Simulation summary

| Crystal | Symmetry | Case | Method | Remark | Result | expt. |
|---|---|---|---|---|---|---|
| BaPbTi2O6 | P4/mmm | - | PBEsol | - | calculated density 7.208 g/cm³; average nearest-neighbor distance ⟨dNN⟩ 2.132 angstrom; lattice parameter along the a axis 3.955 angstrom; c-axis lattice parameter 7.897 angstrom; avg. NN distance at the Pb site (12 neighbors) 2.781 angstrom | - |
| ScY₂Al₂N₅ | R3m, #160 | - | SevenNet-l3i5 (machine-learned potential) | without LO-TO splitting | highest optical phonon frequency at Γ 743 cm^-1 | - |
| TiSnF₈ | - | 2D sheet, -2% biaxial strain in its plane | PBE | - | average nearest-neighbor distance ⟨dNN⟩ 1.875 angstrom; height difference Δz between the highest and lowest atoms 3.801 angstrom; minimum first-shell coordination distance d_min of F 1.785 angstrom; maximum first-shell bond length around fluorine 2.043 angstrom | - |
| α-CaF₂ | - | - | WC | - | V/N 13.2 Å³ per atom | volume 13.58 Å³/atom (diffraction) |